DFT results

- Al₃FeO₆ [R3]: r2SCAN+U (remark: the magnetic order is undecided) largest atomic moment 3.95 μB, magnetisation 0.65 T, lead of parallel spins over the best other order 0.0 meV per magnetic atom
- Ca2ZnFeSi4O12 [C2]: r2SCAN+U largest atomic moment 3.48 μB, magnetisation 0.00 T, lead of parallel spins over the best other order -1 meV per magnetic atom
- AlCrV2O8 [P-1]: r2SCAN+U largest atomic moment 2.28 μB, magnetisation 0.00 T, lead of parallel spins over the best other order -1 meV per magnetic atom
- MnSb₇ [R3̄m]: r2SCAN largest atomic moment 4.13 μB, magnetisation 0.22 T, size of the spin polarisation at Fermi level 38 %, lead of parallel spins over the best other order 88 meV per magnetic atom
- PtMnO₄ [I4₁md]: r2SCAN largest atomic moment 2.40 μB, magnetisation 0.00 T, lead of parallel spins over the best other order -30 meV per magnetic atom
- RuMgScSb [F4̄3m]: r2SCAN largest atomic moment 0.80 μB, magnetisation 0.00 T, size of the spin polarisation at Fermi level 0.00 %, lead of parallel spins over the best other order -13.4 meV per magnetic atom
- LTO CuLa₂O₄: r2SCAN+U largest atomic moment 0.60 μB, magnetisation 0.00 T, lead of parallel spins over the best other order -181 meV per magnetic atom [measured: ordered moment 0.5 μB (for Cu, approximate value)]
- MoVCaSrO₆ [P2₁]: r2SCAN+U largest atomic moment 1.38 μB, magnetisation 0.00 T, lead of parallel spins over the best other order -37 meV per magnetic atom
- KNbS2 [P21/m]: r2SCAN+rVV10 (remark: the magnetic order is undecided) largest atomic moment 0.14 μB, magnetisation 0.00 T, size of the spin polarisation at Fermi level 0.00 %, lead of parallel spins over the best other order -3 meV per magnetic atom
- NiCrO3 [P-1]: r2SCAN+U (remark: the magnetic order is undecided) largest atomic moment 1.69 μB, magnetisation 0.00 T
- Zn₂Co₂ErC [P4/mmm]: r2SCAN (remark: 4f moments left out) largest atomic moment 0.94 μB, magnetisation 0.00 T, size of the spin polarisation at Fermi level 0.00 %, lead of parallel spins over the best other order -18 meV per magnetic atom
- Sc₈O [P3̄m1]: r2SCAN (remark: the magnetic order is undecided) largest atomic moment 0.48 μB, magnetisation 0.33 T, size of the spin polarisation at Fermi level 25 %, lead of parallel spins over the best other order 3 meV per magnetic atom
- VGe [Pnma]: r2SCAN largest atomic moment 1.48 μB, magnetisation 0.00 T, size of the spin polarisation at Fermi level 0.00 %, lead of parallel spins over the best other order -82 meV per magnetic atom
- NiCsO₂ [Cmce]: r2SCAN+U largest atomic moment 1.79 μB, magnetisation 0.00 T, lead of parallel spins over the best other order -53.3 meV per magnetic atom
- Ga₂K₃N₃ [Cmcm]: r2SCAN largest atomic moment 0.38 μB, magnetisation 0.00 T, size of the spin polarisation at Fermi level 0.00 %, lead of parallel spins over the best other order -20 meV per magnetic atom
- TiCo₃O₈ [P2₁/c]: r2SCAN (remark: the magnetic order is undecided) largest atomic moment 0.59 μB, magnetisation 0.32 T, size of the spin polarisation at Fermi level 100 %, lead of parallel spins over the best other order 2 meV per magnetic atom
- SnCoW [F4̄3m]: r2SCAN largest atomic moment 0.49 μB, magnetisation 0.23 T, size of the spin polarisation at Fermi level 98 %, lead of parallel spins over the best other order 27 meV per magnetic atom
- Ni₈FeHo₇Sb₈ [F4̄3m]: r2SCAN (remark: 4f moments left out) largest atomic moment 3.43 μB, magnetisation 0.00 T, lead of parallel spins over the best other order -10 meV per magnetic atom
- MnO₂ [Pbcn]: r2SCAN+U largest atomic moment 2.51 μB, magnetisation 0.00 T, lead of parallel spins over the best other order -13 meV per magnetic atom [measured: MnO2 (P42/mnm): ordered moment 2.34 μB (for Mn)]
- TiSBr [Pmmn]: r2SCAN+rVV10 largest atomic moment 0.51 μB, magnetisation 0.00 T, size of the spin polarisation at Fermi level 0.00 %, lead of parallel spins over the best other order -13 meV per magnetic atom
- NiGd₃Sb₃ [Imm2]: r2SCAN largest atomic moment 7.05 μB, magnetisation 0.00 T, size of the spin polarisation at Fermi level 0.00 %, lead of parallel spins over the best other order -7 meV per magnetic atom
- Bi3Rh3O11 [P-1]: r2SCAN (remark: the magnetic order is undecided) largest atomic moment 0.43 μB, magnetisation 0.11 T, size of the spin polarisation at Fermi level 38 %
- MnSnGeO5 [P-1]: r2SCAN+U largest atomic moment 4.13 μB, magnetisation 0.00 T, lead of parallel spins over the best other order -2.7 meV per magnetic atom
- Ni₂O₃ [R3̄m]: r2SCAN+U largest atomic moment 1.64 μB, magnetisation 0.00 T, lead of parallel spins over the best other order -63.8 meV per magnetic atom
- AlCo₃Fe₂ [I4/mmm]: r2SCAN largest atomic moment 3.05 μB, magnetisation 1.70 T, size of the spin polarisation at Fermi level 100 %, lead of parallel spins over the best other order 166 meV per magnetic atom
- Cr6AlSi2B6 [Cmmm]: r2SCAN (remark: the magnetic order is undecided) largest atomic moment 0.37 μB, lead of parallel spins over the best other order -2 meV per magnetic atom
- TaMn₂ZnON₃ [Cm]: HSE06 largest atomic moment 3.93 μB, magnetisation 0.00 T, lead of parallel spins over the best other order -180 meV per magnetic atom
- FeGeO₃ [P2/m]: r2SCAN+U largest atomic moment 3.44 μB, magnetisation 0.00 T, lead of parallel spins over the best other order -6.6 meV per magnetic atom
- VCr₂SrO₆ [Cmc2₁]: r2SCAN+U largest atomic moment 2.39 μB, magnetisation 0.00 T, lead of parallel spins over the best other order -24 meV per magnetic atom
- HoNiO3 [P21/c]: r2SCAN+U (remark: 4f moments left out) largest atomic moment 1.48 μB, magnetisation 0.22 T, lead of parallel spins over the best other order 27.3 meV per magnetic atom
- MoNbO₅ [Cm]: r2SCAN+U (remark: the magnetic order is undecided) largest atomic moment 0.43 μB, magnetisation 0.12 T, lead of parallel spins over the best other order 0.0 meV per magnetic atom
- Fe₅O₄S [P6₃/mmc]: r2SCAN largest atomic moment 3.52 μB, magnetisation 0.00 T, lead of parallel spins over the best other order -57 meV per magnetic atom